Computed values

With r2SCAN+rVV10, we obtain for ScVMoO7 (space group P-1) a volume per atom of 15.1 Å³/atom.
With r2SCAN+rVV10, we obtain for AuAl$_2$TiS$_5$ (space group Pm, No. 6) a volume per atom of 19.2 Å³/atom.
Experiment gives Mg2Si (Fm-3m) a volume of 21.34 Å³/atom (diffraction). Calculations on dimagnesium silicide (space group Fm$\bar{3}$m, No. 225) with DFT-r2SCAN yield a volume per atom of 21.2 Å³/atom.
Calculations on Fe$_6$In$_7$GaO$_{21}$ (space group Pm, No. 6) with r2SCAN+U yield a volume per atom of 11.8 Å³/atom.
With DFT-r2SCAN, we obtain for MnFePd$_2$ (space group Cmmm, No. 65) a volume per atom of 14.3 Å³/atom.
With DFT-r2SCAN, we obtain for Rb$_2$SrBeH$_6$ (space group P3, No. 143) a volume per atom of 17.1 Å³/atom.
Calculations on Cd3SeS2 (space group P-3m1) with r2SCAN+rVV10 yield a volume per atom of 20.9 Å³/atom.
Calculations on CaSiAs$_2$S$_6$ (space group P1, No. 1) with DFT-r2SCAN yield a volume per atom of 25.6 Å³/atom.
With DFT-r2SCAN, we obtain for CaNi$_3$Se$_4$ (space group R$\bar{3}$m, No. 166) a volume per atom of 19.9 Å³/atom.
With DFT-r2SCAN, we obtain for K$_2$TaNb$_3$O$_{11}$ (space group P1, No. 1) a volume per atom of 12.6 Å³/atom.
Calculations on YCrMoN4 (space group Imm2) with DFT-r2SCAN yield a volume per atom of 11.6 Å³/atom.
Calculations on NbCrCo$_2$ (space group Cmcm, No. 63) (ISPIN = 1) with DFT-r2SCAN yield a volume per atom of 12.3 Å³/atom.
Calculations on Gd$_2$IrO$_5$ (space group Immm, No. 71) with DFT-r2SCAN yield a volume per atom of 12.4 Å³/atom.
With r2SCAN+rVV10, we obtain for Ca$_3$ScAlSb$_4$ (space group R3c, No. 161) a volume per atom of 29.0 Å³/atom.
Calculations on In$_3$AlO$_6$ (space group P$\bar{1}$, No. 2) (ISPIN = 1) with r2SCAN+U yield a volume per atom of 11.8 Å³/atom.
Calculations on Cu$_4$PdO$_5$ (space group P4$_2$/m, No. 84) with DFT-HSE06 yield a volume per atom of 11.2 Å³/atom.
Calculations on PtIn2Se5 (space group R-3m) with r2SCAN+rVV10 yield a volume per atom of 26.0 Å³/atom.
Calculations on Nb$_3$N (space group Cmcm, No. 63) with DFT-r2SCAN yield a volume per atom of 15.0 Å³/atom.
With r2SCAN+U, we obtain for LaTiRuO$_6$ (space group P312, No. 149) a volume per atom of 13.3 Å³/atom.
Calculations on Ni$_2$GeTe$_5$ (space group R$\bar{3}$m, No. 166) with r2SCAN+rVV10 yield a volume per atom of 24.1 Å³/atom.
With r2SCAN+U, we obtain for RuV$_2$O$_6$ (space group Pnnm, No. 58) a volume per atom of 10.1 Å³/atom.
With DFT-r2SCAN, we obtain for SrW5Si3 (space group Pmma) a volume per atom of 17.8 Å³/atom.
With DFT-r2SCAN, we obtain for Sr$_5$V$_6$O$_{18}$ (space group Cmmm, No. 65) a volume per atom of 11.4 Å³/atom.
With DFT-r2SCAN, we obtain for ScSi$_3$N$_5$ (space group P2$_1$/m, No. 11) a volume per atom of 11.4 Å³/atom.